Simulation summary

formula & symmetry & system & experimental value & theory & remark & result \\
\hline
GaAlNP & Pmm2 & +1.5% uniaxial deformation along [100] & - & PBEsol & - & volume 15.2 Å³ per atom \\
LaZn$_2$ & P6/mmm & external pressure of 4 GPa & LaZn2 (Imma) at ambient pressure: volume = 23.00 Å³/atom (diffraction) & PBEsol & - & volume 20.2 Å³ per atom \\
Mg2SnSiO6 & R3 & +3% biaxial strain in the (0001) plane & - & PBE & doubtful & hole mass (harmonic mean over directions) 2.485 m_e \\
CaTi2O4 & Cmcm & +1.6% uniaxial strain along [010] & - & GFN1-xTB (tight binding) & - & density of states within about 0.4 eV of the Fermi level 0.747 states/eV per atom; energy relative to the unstrained cell 2.296 meV/atom; uniaxial stress, positive in tension 5.288 GPa \\
NiPdRh4S8 & F-43m & - & - & MACE-MPA-0 (machine-learned potential) & - & energy of formation -0.44 eV per atom \\
ordered Hf$_{0.5}$Zr$_{0.5}$O$_2$ & C2/m & - & - & PBEsol & - & energy of formation -3.50 eV per atom \\
Na3FeAl9Si5 & P-62m & - & - & PBE & - & net moment 0.00 μB per atom \\
Hf2Zr3S7Se3 & P3m1 & +1.5% biaxial strain in the (0001) plane & - & rev-vdW-DF2 & - & strain normal to the (0001) plane -0.694 % \\
SiPbN$_2$F$_2$ & Cmmm & - & - & PBE & doubtful & density of states within about 0.2 eV of the Fermi level 0.754 states/eV per atom \\
SnS$_2$ & Fd-3m & - & SnS2 (P-3m1): density = 4.5 g/cm³ (288 to 298 K) & PBEsol & - & lattice constant a 10.36 Å; density 4.375 g/cm³; mean distance to the nearest neighbour 2.572 Å; shortest distance from Sn to its first shell of neighbours 2.572 Å; longest distance from Sn to its first shell of neighbours 2.572 Å \\
CsMgF$_3$ & Pm-3m & biaxially strained by +2.4% in the (001) plane, cell otherwise fixed & - & GW (G0W0 from PBE) & - & calculated band gap 10.15 eV \\
Sn$_2$GeSiO$_8$ & Pmmm & -0.8% uniaxial deformation along [100] & - & vdW-DF-C09 & - & calculated band gap 0.73 eV \\
ordered In$_{0.5}$Ga$_{0.5}$Se & - & 2D form & - & HSEsol & doubtful & electron affinity 4.28 eV \\
Ga$_2$Al$_2$P$_3$As & Amm2 & +1.8% shear deformation between [001] and [010] & - & SevenNet-l3i5+D3(BJ) (machine-learned potential) & - & energy relative to the unstrained cell 1.103 meV/atom; shear stress 0.948 GPa \\
PdO$_8$ICl & R3 & - & - & r²SCAN+rVV10 & - & energy of formation 0.03 eV per atom \\
AlB$_7$N$_8$ & P-6m2 & external pressure of 6 GPa & - & HSE06@PBE & - & calculated smallest direct gap 3.499 eV \\
MnZnO$_2$ & Pmc2$_1$ & -3% (001) biaxial strain & - & SCAN & - & net moment 1.25 μB per atom \\
MoSe$_2$ & Pa-3 & - & - & PBE & - & net moment 0.65 μB per atom \\
ordered Ge$_{0.2}$Si$_{0.8}$C & P3m1 & - & - & GFN1-xTB (tight binding) & - & bulk modulus 197 GPa \\
ZnSn5O6 & Pm & at 2.5 GPa & - & revTPSS & - & density of states within about 0.4 eV of the Fermi level 0.088 states/eV per atom \\
BaCaTi$_2$O$_6$ & P4mm & - & - & HSE06 & - & calculated smallest direct gap 3.944 eV \\
YMoPt$_2$ & Amm2 & - & - & PBEsol & doubtful: the average over energy may be far from the value at the Fermi level itself, and can even change the other way & density of states within about 0.2 eV of the Fermi level 0.704 states/eV per atom; mean Fermi velocity 2.687 10⁵ m/s \\
AgCd2GaS4 & Pmn21 & - & optical gap = 2.15 eV (orthorhombic, 300 K) & TPSS & - & calculated smallest direct gap 1.301 eV \\
SnSi3Ge4 & P-43m & -2.25% biaxial strain in the (111) plane & - & PBEsol & - & volume 22.2 Å³ per atom \\
ordered Si$_{0.5}$Ge$_{0.25}$Sn$_{0.25}$ & P-4m2 & - & - & PET-MAD-S 1.6 (machine-learned potential) & - & volume 24.3 Å³ per atom \\
ordered Ga$_{0.5}$Al$_{0.5}$P & P-4m2 & constrained to the GaAlAs$_2$ lattice & - & PBE+D3(BJ) & - & lowest optical phonon at the zone centre (negative if imaginary) 130.7 cm⁻¹ \\
GeBiSbTe4 & P2/m & - & - & PET-OMat-S (machine-learned potential) & - & shear modulus (Hill average) 12.53 GPa; Young's modulus (Hill average) 33.52 GPa \\
NiBi & P6$_3$/mmc & constrained to the NiSb lattice & - & PBEsol & - & density of states within about 0.2 eV of the Fermi level 0.522 states/eV per atom; mean Fermi velocity 6.961 10⁵ m/s; largest spin moment on one atom 0.000 μB; Drude plasma energy (mean over directions) 6.899 eV; Drude plasma energy (in the basal plane) 7.161 eV; Drude plasma energy (along c) 6.343 eV \\
ordered Sn$_{0.2}$Si$_{0.8}$C & I-4m2 & - & - & GFN1-xTB (tight binding) & without LO-TO splitting & top optical phonon 791 cm⁻¹ \\
ordered W$_{0.8}$Mo$_{0.2}$ & R-3m & +2% (0001) biaxial strain & - & PET-OMAD-S (machine-learned potential) & - & lowest optical phonon at the zone centre (negative if imaginary) 150.5 cm⁻¹ \\
Na2GeO3 & Cmc21 & +2.25% biaxial strain in the (001) plane, other dimensions held & - & PBEsol & - & hole mass (harmonic mean over directions) 3.370 m_e; energy relative to the unstrained cell 5.907 meV/atom; mean in-plane stress, positive in tension 2.902 GPa \\
Y2SSe2 & P-6m2 & +1% biaxial strain in the (0001) plane & - & SCAN & - & energy relative to the unstrained cell 2.967 meV/atom; mean in-plane stress, positive in tension 1.626 GPa \\